Task: estimate the r2SCAN+rVV10 result for palladium chloride (PdCl₂) (space group R-3m).
Answer: average volume per atom 21.8 A^3/atom
Experiment gives PdCl2 (Pnnm) a volume of 23.33 Å³/atom (diffraction).

Q: What does r²SCAN give for gadolinium titanium silicide (GdTiSi) (space group P4/nmm)?
A: The average volume per atom is 21.0 A^3/atom.

Q: What does r2SCAN+rVV10 give for NbBr₄F (space group I4/m)?
A: The average volume per atom is 27.9 A^3/atom.

Task: estimate the r2SCANh result for Ra2HgWO6 (space group R-3).
Answer: average volume per atom 15.5 A^3/atom

Q: What does r²SCAN give for Cs2MnSnCl6 (space group Fm-3m)?
A: The average volume per atom is 30.3 A^3/atom.

Task: estimate the r2SCAN+U result for LiCrO(AsO4) (space group Pc).
Answer: average volume per atom 11.5 A^3/atom

Task: estimate the GGA-PBE result for thallium chromium chloride (TlCrCl₃) (space group I4/m).
Answer: average volume per atom 28.0 A^3/atom

Q: What does r²SCAN give for Rb₂K₂O₃ (space group Cmmm)?
A: The average volume per atom is 26.3 A^3/atom.

Q: What does HSEsol give for Cs3TlAt2I2 (space group Fm-3m)?
A: The average volume per atom is 45.2 A^3/atom.

Task: estimate the r²SCAN result for Ca₄LiB₃N₆ (space group Im-3m).
Answer: average volume per atom 12.7 A^3/atom
Experiment gives it a volume of 12.86 Å³/atom (diffraction).

Task: estimate the r2SCAN+U result for cesium chromium fluoride (CsCrF₅) (space group Immm).
Answer: average volume per atom 16.6 A^3/atom

Task: estimate the r²SCAN result for chromium nickel boride (CrNi₃B₄) (space group Cmc2₁).
Answer: average volume per atom 8.1 A^3/atom

Q: What does r²SCAN give for lithium tungsten oxide (Li₂WO₄) (space group I-42d)?
A: The average volume per atom is 12.5 A^3/atom.
In the lab, Li2WO4 (C2/c) shows a volume of 10.36 Å³/atom (diffraction).

Task: estimate the r²SCAN result for Ni₂Lu Laves phase (space group Fd-3m).
Answer: average volume per atom 14.3 A^3/atom
Experiment gives it a volume of 14.81 Å³/atom (diffraction).

Task: estimate the HSE result for lithium lutetium oxide (LiLuO₂) (space group P2/m).
Answer: average volume per atom 12.6 A^3/atom

Q: What does r²SCAN give for europium magnesium hydride (Eu₂MgH₆) (space group P-3m1)?
A: The average volume per atom is 11.3 A^3/atom.

Q: What does r²SCAN give for PuAsSe (space group P4/nmm)?
A: The average volume per atom is 23.1 A^3/atom.

Task: estimate the r²SCAN result for CsHgCl3 (space group P63/mmc).
Answer: average volume per atom 31.4 A^3/atom
In the lab, CsHgCl3 (P21/c) shows a volume of 31.11 Å³/atom (diffraction).

Task: estimate the GGA-PBE result for scandium manganese silicide (Sc₄MnSi₄) (space group C2/m).
Answer: average volume per atom 17.4 A^3/atom

Q: What does r²SCAN give for K₂EuC₂O₆ (space group R-3m)?
A: The average volume per atom is 14.8 A^3/atom.

Task: estimate the r²SCAN result for KClF₂ (space group P4/mmm).
Answer: average volume per atom 19.7 A^3/atom

Task: estimate the r2SCAN+U result for Ra3CoO5 (space group P63mc).
Answer: average volume per atom 19.2 A^3/atom

Q: What does r²SCAN give for BiAsTeS₂ (space group P2₁/c)?
A: The average volume per atom is 28.6 A^3/atom.

Task: estimate the r2SCAN+rVV10 result for CsCoCl4 (space group C2/c).
Answer: average volume per atom 25.9 A^3/atom